Calculated properties

- zinc-blende boron nitride: r2SCAN+D3(BJ) static dielectric constant ε_0 6.9 [measured: static permittivity 7.1 (300 K, infrared reflectivity)]
- Ge3Sb2Se3Te3 (#12), (001)-plane biaxial strain: +2.4%: GGA-PBEsol lattice constant a 13.36 angstrom, b-axis lattice constant 5.877 angstrom, c-axis length 8.066 angstrom, ρ 6.027 g/cm³, avg. NN distance r_NN 2.796 angstrom, shortest Te–neighbor distance in the first coordination shell 2.875 angstrom
- double perovskite barium indium tantalate: r²SCAN enthalpy of formation -3.01 eV per atom
- ordered W0.5Mo0.5O3 (#99), (001)-plane biaxial strain: -1%: HSE06@PBE theoretical smallest direct gap 1.807 eV
- ordered HfS1.5Te0.5 (#156): HSE theoretical bandgap 0.00 eV
- LaOBiTe2 (#129): PBE+D3(BJ) volume 28.6 Å³ per atom
- GeCS4 (I-4): WC electron band mass 0.79 m₀
- Na4Fe3ZnAs4 (#25): GGA-PBE volume 19.0 Å³ per atom
- TiIrSi2 (#11), +0.75% [001] uniaxial strain: GGA-PBEsol maximum distance from Ti to its first-shell neighbors 2.656 angstrom, mean lateral strain ε_lat -0.255 %
- Zr3Si3N8 (Pm): GGA-PBEsol average distance from the Zr site to its 4 nearest neighbors 2.042 angstrom
- BaTi2O5 (barium dititanate) (#5): r2SCAN+rVV10 (remark: doubtful: it includes the strain energy of another functional's geometry) enthalpy of formation -3.45 eV per atom
- Nb8CN7 (#12): r²SCAN shortest Nb–neighbor distance in the first coordination shell 2.201 angstrom, maximum distance from Nb to its first-shell neighbors 2.226 angstrom
- MgZn3Se4 (Cm): MACE-MPA-0 (machine-learned potential) enthalpy of formation -0.85 eV per atom
- RuMoCN (P-6m2), at 6 GPa: GGA-PBEsol theoretical bandgap 0.00 eV
- Sr2TiSnO6 (#83): PW91 electron band mass 0.43 m₀
- B82 Ni2In, at 4.5 GPa: vdW-DF-cx (remark: doubtful: the average over energy may be far from the value at the Fermi level itself, and can even change the other way) D(E) averaged from about 0.2 eV below to about 0.2 eV above E_F 0.672 states/eV per atom
- CsNaNiF6 (#216): HSE theoretical smallest direct gap 4.255 eV
- Al3B5N8 (#8), -1% [100] uniaxial strain: r²SCAN electron band mass 0.40 m₀
- IrNiGeSi (#6), with the lattice vectors of CoNiGeSi: GGA-PBEsol D(E) averaged from about 0.2 eV below to about 0.2 eV above E_F 0.370 states/eV per atom
- NbZrCN (#160): rev-vdW-DF2 (remark: doubtful: it includes the strain energy of another functional's geometry) enthalpy of formation -1.25 eV per atom
- CoTiAl (F-43m): SevenNet-l3i5 (machine-learned potential) enthalpy of formation 0.22 eV per atom
- Ta2O5 (Pmmn), +0.75% uniaxial strain along [001]: revPBE directionally averaged hole effective mass (harmonic mean) 2.250 m₀
- CdI2-type hafnium disulfide, (0001)-plane biaxial strain: -0.5%: GW (G0W0 from PBE) theoretical smallest direct gap 2.783 eV
- InGaAl2N4 (P3m1), +1% uniaxial strain along [0001]: GGA-PBE mean lateral strain ε_lat -0.208 %